As measured, HfO2 (P21/c) at ambient pressure has a volume of 11.53 Å³/atom (diffraction).
Task: estimate the DFT (PBE) result for monoclinic HfO2 [P2_1/c] (under 12 GPa).
Answer: average volume per atom 10.9 Å3/atom

Task: estimate the DFT (PBE) result for ordered Mg0.5Hg0.5S [P-4m2] (-2.4% equibiaxial strain in (001)).
Answer: average volume per atom 24.5 Å3/atom

Task: estimate the DFT-LDA result for Ge1 O2 Pb1 [Pnma].
Answer: average volume per atom 15.8 Å3/atom

Task: estimate the MACE-MPA-0 (machine-learned potential) result for C4 Nb2 Ta1 V1 [R3m].
Answer: average volume per atom 10.8 Å3/atom

Q: What does DFT (PBEsol) give for Hf1 S8 Ti2 V1 [P2/m]?
A: The average volume per atom is 18.3 Å3/atom.

Task: estimate the rev-vdW-DF2 result for CsRbBiTlCl6 [F-43m].
Answer: average volume per atom 37.3 Å3/atom

Q: What does DFT (PBE) give for ordered Ga0.5Al0.5N [P3m1] (-1% equibiaxial strain in (0001))?
A: The average volume per atom is 11.0 Å3/atom.

Q: What does DFT (PBE) give for wurtzite AlP [P63mc]?
A: The average volume per atom is 20.9 Å3/atom.

Task: estimate the PET-MAD-S 1.6 (machine-learned potential) result for Ge2 O6 Ti1 [C2].
Answer: average volume per atom 15.2 Å3/atom

Task: estimate the r2SCAN+D3(BJ) result for NbMo3Se8 [Pmm2].
Answer: average volume per atom 20.8 Å3/atom

In experiments on Sr2YTaO6 (P21/c), the volume is 14.04 Å³/atom (293 K, diffraction).
Task: estimate the SevenNet-0 (machine-learned potential) result for Sr2YTaO6 [Amm2].
Answer: average volume per atom 15.6 Å3/atom

As measured, NiFe (P4/mmm) at ambient pressure has a volume of 11.49 Å³/atom (diffraction).
Task: estimate the r2SCAN meta-GGA result for L10 NiFe (under 15 GPa).
Answer: average volume per atom 10.5 Å3/atom

Q: What does GFN1-xTB (tight binding) give for ordered MoS0.5Se1.5 [P-6m2] (-1.5% equibiaxial strain in (0001)) (remark: doubtful: it relaxed to a cell whose proportions differ from the given one's by over 8%)?
A: The average volume per atom is 19.1 Å3/atom.

In the lab, unstrained TiO2 (P42/mnm) shows a volume of 10.41 Å³/atom (diffraction).
Q: What does MACE-MPA-0 (machine-learned potential) give for TiO2(B) (+0.75% equibiaxial strain in (100))?
A: The average volume per atom is 12.4 Å3/atom.

Task: estimate the DFT (PBEsol) result for ordered Si0.5Sn0.5 [Fm-3m].
Answer: average volume per atom 21.7 Å3/atom

Task: estimate the DFT (PBEsol) result for ordered LiTa0.5Nb0.5O3 [R3] (ordering with R3 symmetry, 54% of pairs unlike).
Answer: average volume per atom 12.0 Å3/atom

Task: estimate the PBE+D3(BJ) result for SnMgO2 [P4mm].
Answer: average volume per atom 17.1 Å3/atom

Q: What does DFT (PBE) give for Nd3Y5Fe2Zn2 [F-43m]?
A: The average volume per atom is 25.1 Å3/atom.

Q: What does DFT (PBE) give for Cr1 N2 Na1 [I-42d] (-0.8% equibiaxial strain in (001))?
A: The average volume per atom is 13.4 Å3/atom.

Q: What does PET-OMat-S (machine-learned potential) give for Bi1 Sc1 [Fm-3m]?
A: The average volume per atom is 27.5 Å3/atom.

Q: What does MACE-MPA-0 (machine-learned potential) give for B4 Mn1 Nb1 [Pmmm] (uniaxial strain ∥ [010]: -1.5%)?
A: The average volume per atom is 8.6 Å3/atom.

As measured, unstrained CdSe (P63mc) has a volume of 28.05 Å³/atom (diffraction).
Task: estimate the MACE-MPA-0 (machine-learned potential) result for cadmoselite (CdSe) (uniaxial strain ∥ [0001]: -1.5%).
Answer: average volume per atom 30.1 Å3/atom

Task: estimate the DFT (PBEsol) result for CoPt2Ni [Pmmm].
Answer: average volume per atom 12.9 Å3/atom

Q: What does DFT (PBE) give for S4 Sn1 W1 [Imma]?
A: The average volume per atom is 23.8 Å3/atom.